r2SCAN gives AuAg2Cu2In7 [P2] a DOS within ~0.4 eV of E_F of 0.348 states/eV per atom.

PBE gives Cs2AgAlH6 [Fm-3m] a DOS within ~0.2 eV of E_F of 0.030 states/eV per atom.

PBE gives SrCdAsBr [Pmm2] a calculated E_g (direct) of 0.594 eV.

PBE predicts that rocksalt GaP [Fm-3m] (remark: doubtful: it includes the strain energy of another functional's geometry) has an E − E_WZ of 397.6 meV/atom.

r2SCAN gives Sr2NiWO6 [Fm-3m] (on the lattice of Ba2NiWO6) a calculated VBM–CBM gap of 2.54 eV. Experimentally, unstrained Sr2NiWO6 (I4/m) has a band gap of 3.3 eV (powder, UV-vis diffuse reflectance).

PBE predicts that In2AsSb [R-3m] (-1% biaxial strain in the (10-10) plane) has a DOS within ~0.2 eV of E_F of 0.543 states/eV per atom, an energy difference ΔE with respect to the unstrained lattice of 1.201 meV/atom and a mean biaxial stress (tension positive) of -0.684 GPa.

PBEsol predicts that a sheet of W2MoSe6 has an EA of 3.60 eV.

HSE06 gives a 2D sheet of PbTiBr6 (+1.6% uniaxial strain along a shortest lattice vector) a calculated E_g (direct) of 2.389 eV.